First-principles data

PBEsol+DMFT gives VMoFe intermetallic (P4/nmm) a calculated band gap of 0.0 eV. HSE06 predicts that BaVNiP2 (I-4m2) has a calculated band gap of 0.0 eV. r2SCAN gives TaNbCN (R-3m) a calculated band gap of 0.0 eV. LDA predicts that CoNiAlSi₂ (cobalt nickel aluminum silicide) (P2₁/m) has a calculated band gap of 0.0 eV. MN15 predicts that TlAsP2O6 (P21) has a calculated band gap of 6.4 eV. optB88-vdW gives TiNbMn₄ intermetallic (F4̄3m) a calculated band gap of 0.0 eV. HSE06 gives LiSc2OsO6 (P21/c) (+1% biaxial strain in the (001) plane) a calculated band gap of 1.9 eV. r2SCAN gives Ga₃AlAsSb₃ (R3m) a calculated band gap of 0.0 eV. rev-vdW-DF2 gives SiH₈ (I4̄m2) (at 0.5 GPa) a calculated band gap of 6.9 eV. rev-vdW-DF2 predicts that Hf₄ZrSe₈Te₂ (P3m1) has a calculated band gap of 0.0 eV. HSE06 gives Au₃BiSe₄ (gold bismuth selenide) (I4̄2m) (on the lattice of Ag3BiSe4) a calculated band gap of 0.0 eV. HSE06 gives VAlO₃ (vanadium aluminum oxide) (P6₃/mmc) (spins up-up-down-down) (remark: doubtful) a calculated band gap of 3.0 eV. r2SCANh predicts that C₆H₆ClN (P2₁/m) has a calculated band gap of 4.7 eV. r2SCAN0 predicts that Cd₂Al₂Se₃Te₂ (P3̄m1) (+1.5% biaxial strain in the (0001) plane) has a calculated band gap of 2.8 eV. HSE06 gives SnC₉Si₂ (P4̄m2) (remark: doubtful) a calculated band gap of 0.4 eV. HSE06 gives SnNbPt₂Se₈ (tin niobium platinum selenide) (P2/m) a calculated band gap of 0.0 eV. HSE06 predicts that MgIn₂SnN₄ (magnesium indium tin nitride) (I4̄2m) has a calculated band gap of 1.4 eV. r2SCAN gives HfZr₃Mo₂Si₄ (hafnium zirconium molybdenum silicide) (Immm) a calculated band gap of 0.0 eV. QSGW predicts that rock-salt YN (Fm3̄m) (+1.6% biaxial strain in the (110) plane, other dimensions held) has a calculated band gap of 1.4 eV. In the lab, unstrained YN (Fm-3m) shows a band gap of 1.5 eV. HSE06 predicts that PuRu₃B₂ (plutonium ruthenium boride) (P6/mmm) has a calculated band gap of 0.0 eV. HSE06+D3(BJ) gives NbWMoS₆ (niobium tungsten molybdenum sulfide) (P3m1) (+3% uniaxial strain along [11-20], other dimensions held) a calculated band gap of 0.0 eV. MS2 predicts that Al4SiC4 (P63mc) has a calculated band gap of 1.3 eV. Experimentally, it has a band gap of 2.4 eV (hexagonal, single crystal, UV-Vis-NIR transmittance). HSE06 predicts that Sc₆MgZnO₂ (scandium magnesium zinc oxide) (Fm3̄m) (-0.8% biaxial strain in the (110) plane) has a calculated band gap of 0.0 eV. MS1 predicts that TaC₂ (tantalum carbide) (P6/mmm) (on the lattice of TaB2) has a calculated band gap of 0.0 eV. HSE03 gives SrTa₄O₁₁ (strontium tantalum oxide) (P6₃22) a calculated band gap of 4.8 eV. LDA predicts that C₄H₁₀Br₂CuN₁₀ (P1̄) (at 8 GPa) has a calculated band gap of 0.4 eV. PBEsol+DMFT predicts that Rh₂CoIn intermetallic (I4/mmm) has a calculated band gap of 0.0 eV. HSE12s gives Sb2SSe2 (R3m) a calculated band gap of 0.7 eV. When Sb2SSe2 (alloy, Pnma) is measured, the band gap is 1.25 eV (nanostructure, optical absorption). HSE06 predicts that LuAlH₄F₂ (I4/mmm) has a calculated band gap of 3.9 eV. rev-vdW-DF2 predicts that SnPtSSe₃ (P3m1) (+1.5% shear strain between [0001] and [11-20]) has a calculated band gap of 0.0 eV. HSE06 predicts that PdNiGe2 (P21/m) (at 6 GPa) has a calculated band gap of 0.0 eV. HSE06 predicts that CsMg₃ZnPAs₂ (Pmm2) (-1% biaxial strain in the (010) plane) has a calculated band gap of 1.7 eV.